Calculated properties

Formula	Space group	Functional	Calculated energy band gap [eV]	measured
orthorhombic Sc$_4$Sb$_3$Se	#65	r2SCAN	0.00	-
rhombohedral Sr$_7$Zr(BO$_3$)$_6$	#148	HSE06	5.86	-
orthorhombic LiGaO$_2$	#33	HSE06	5.09	band gap = 5.6 eV (powder, optical band gap)
Li2BrCl	R-3m	r2SCAN	5.91	-
monoclinic Ba$_8$Ga$_8$O$_{19}$	#12	HSE06	2.51	-
orthorhombic LiSr$_2$Ge$_3$	#69	r2SCAN	0.00	-
rhombohedral Ca$_2$YBiO$_6$	#146	HSE06	3.79	-
monoclinic Bi$_3$AlS$_6$	#11	G0W0 with spin-orbit coupling	1.46	-